We ran DFT-PBE on Al8Cu2RhCo [P422] and found that its computed energy gap is 0.00 eV.
We ran DFT-PBEsol on C14 Laves phase Os2Lu and found that its DOS within ~0.4 eV of EF is 0.904 states/eV per atom.
We ran PBEsol+D3(BJ) on InGaO3 [Cm] and found that its computed energy gap is 1.40 eV. In the lab, InGaO3 (β-Ga2O3 type, C2/m) shows a band gap of 3.3 eV (approximate).
When the (1 1 0) facet of β′-AgMg (7.0 Å thin film) is calculated with DFT-PBEsol, the computed energy gap is 0.00 eV. Experiment gives bulk AgMg (Pm-3m) a band gap of 0 eV (metallic, no gap).
We ran PBE+D3(BJ) on the (11-20) facet of ordered Ga0.2Al0.8As [R3m] (8.1 Å thin film) and found that its valence band maximum below the vacuum level is 5.34 eV.
When the (0 1 0) facet of baddeleyite-type NbNO (5.0 Å thin film) is calculated with DFT (r2SCAN) (remark: doubtful: it includes the strain energy of another functional's geometry), the E_surf is 2.96 J/m^2.
When the (010) surface of GeSiO4 [Pc] (7.1 Å film) is calculated with DFT-PBE, the computed direct gap Eg,dir is 3.021 eV.
When Sc substituting for Zr in NiCoZrSi2 [I-4m2] (1 of 5 replaced) is calculated with DFT (r2SCAN), the DOS within ~0.4 eV of EF is 0.431 states/eV per atom, the spin polarization P close to the Fermi level is 7.97 % and the largest atomic spin magnetic moment is 0.894 μ_B.
When AlTa [R-3m] is calculated with PET-OMat-S (machine-learned potential), the volume per atom is 17.4 A^3/atom.
We ran DFT-PBEsol on a neutral O vacancy in NaOH [Pbcm] (24-atom cell, from the pure elements) and found that its E_f is 3.82 eV.
When rock-salt SnSe is calculated with revPBE, the volume per atom is 29.2 A^3/atom. Experimentally, it has a volume of 27.27 Å³/atom (diffraction).
We ran PET-OMat-S (machine-learned potential) on FeCuOSe [P3m1] (remark: not the ground state) and found that its lowest optical phonon frequency at Γ (imaginary shown as negative) is 46.92 1/cm.
We ran DFT-PBE on F substituting for O (site 2 of 2) in KIr4O8 [I4/m] (12.5% F) and found that its unit-cell edge length a is 10.11 Å, its c is 3.197 Å, its average distance from the impurity site to the 3 nearest atoms is 2.293 Å and its ΔV_atom/V_atom is -0.007 %.
When a neutral H interstitial in gray As [R-3m] (32-atom cell) is calculated with PBE+D3(BJ), the computed E_LUMO − E_HOMO is 0.000 eV.
We ran PBE+D3(BJ) on WMoSe3Te [P3m1] and found that its computed largest energy gap near the Fermi level is 0.348 eV and its computed E_LUMO − E_HOMO is 0.348 eV.
When In substituting for Ge (next to 6 S) in GeSSe [P-3m1] (1 of 8 replaced) is calculated with DFT (LDA) (remark: doubtful), the DOS within ~0.4 eV of EF is 0.305 states/eV per atom.
When the (0 1 0) facet of ordered Ga0.5Al0.5N [Cm] (7.9 Å thin film) is calculated with PBE0@PBE, the conduction band minimum below the vacuum level is 2.91 eV.
We ran DFT (LDA) on SnTiSe4 [P2/m] and found that its heat of formation is -0.68 eV/atom.
We ran DFT-PBE on a neutral Cu vacancy defect in CuSi2P3 [P3m1] (24-atom supercell) and found that its mean outward displacement of first-shell atoms from the defect site is -0.214 Å and its largest atomic shift in the host crystal is 0.274 Å.
We ran EAM (force field) on the (1 1 0) facet of Au [Fm-3m] (11.4 Å thin film) and found that its E_surf is 0.67 J/m^2. Measurements on Au (fcc, Fm-3m) find a mean surface energy of 1.4 J/m².
We ran rev-vdW-DF2 on a two-dimensional crystal of GaCuO2 [R3m] (number of layers: 2) and found that its average distance from each atom to its closest neighbor is 1.901 Å, its thickness d from the bottommost to the topmost atom is 20.16 Å and its average spacing between neighboring layers is 11.36 Å.
We ran DFT-PBE on the (10-11) surface of alpha-Al2O3 [R-3c] (6.0 Å film) and found that its valence band maximum below the vacuum level is 8.07 eV.
We ran DFT (r2SCAN) on a (11-20)-oriented film of HfSiC2 (thickness t ≈ 10 Å (ordered-cell indices), Ti substitution at the outermost Hf sites) and found that its valence band maximum below the vacuum level is 4.16 eV.
When a two-dimensional crystal of ordered Sn0.5Ge0.5Se2 [P2/m] (number of layers: 2) is calculated with vdW-DF-cx (remark: doubtful: the gap is so narrow that the bands may be crossed or inverted), the computed direct gap Eg,dir is 0.353 eV.